Calculated properties

Calculations on monoclinic In$_{2}$ScYN$_{4}$ (C2/m, monoclinic) with r2SCAN yield a m$_{e}$* of 0.22 mₑ. Calculations on triclinic TaLa$_{2}$NaS$_{4}$O$_{2}$ (P1, triclinic) with r2SCAN+D3(BJ)-ATM yield an average electronic part of the relative permittivity of 5.812 and a polarization-averaged long-wavelength refractive index of 2.411. Calculations on monoclinic InLaSe$_{2}$ (P2$_{1}$/m, monoclinic) with PBEsol yield a bulk modulus of 59 GPa. Calculations on spinel V$_{2}$MgO$_{4}$ (uniaxially strained by -0.8% along [001]) with rev-vdW-DF2+U (remark: not the ground state) yield a net spin moment of 0.57 Bohr magnetons per atom. With BLYP, we obtain for Ag4SiGeO6 (Cm) (remark: doubtful: it includes the strain energy of another functional's geometry) a formation energy of -1.08 eV atom⁻¹. Calculations on CrB-type vanadium monoboride (uniaxially strained by -2.4% along [010]) with PBEsol yield a N(E) within ~0.2 eV of E$_{F}$ of 0.289 states/eV per atom, an average Fermi velocity of 3.959 10⁵ m/s, a total energy per atom referenced to zero strain of 10.94 meV atom⁻¹ and a σ$_{uniaxial}$ (tensile > 0) of -16.84 GPa. With r2SCAN, we obtain for orthorhombic VSi$_{2}$ (vanadium disilicide) (Fddd, orthorhombic) (-1.5% (100) biaxial strain, out-of-plane dimension fixed) a calculated E$_{g}$ of 0.00 eV. As measured, unstrained VSi2 (P6222) has a band gap of 0 eV (a metal, no gap). Calculations on orthorhombic Ca$_{2}$CuO$_{3}$ (dicalcium cuprate) (Immm, orthorhombic) with r2SCAN (remark: without LO-TO splitting) yield a highest-frequency Γ mode without LO–TO splitting of 664 cm^-1. Experimentally, Ca2CuO3 (Immm) has a highest zone-centre phonon of 670 cm⁻¹ (powder, FTIR transmission). Calculations on two-layer pseudowollastonite (CaSiO3) (C2/c) (-1% biaxial strain in the (001) plane) with r2SCAN (remark: without LO-TO splitting) yield a highest-frequency Γ mode without LO–TO splitting of 1175 cm^-1. Calculations on hexagonal InZnTi$_{4}$O$_{2}$ (P$\bar{6}$m2, hexagonal) (+2.4% (10$\bar{1}$0) biaxial strain, out-of-plane dimension fixed) with r2SCAN yield a N(E) within ~0.2 eV of E$_{F}$ of 0.701 states/eV per atom, a total energy per atom referenced to zero strain of 16.20 meV atom⁻¹ and an average of the two in-plane principal stresses (tension taken as positive) of 7.526 GPa. With SevenNet-l3i5 (machine-learned potential), we obtain for orthorhombic Zn$_{2}$PdLaCa (Imm2, orthorhombic) (remark: without LO-TO splitting) a highest-frequency Γ mode without LO–TO splitting of 214 cm^-1. With MACE-MPA-0 (machine-learned potential), we obtain for CoB (Pnma) (-3% biaxial strain in the (010) plane) (remark: without LO-TO splitting) a highest-frequency Γ mode without LO–TO splitting of 686 cm^-1.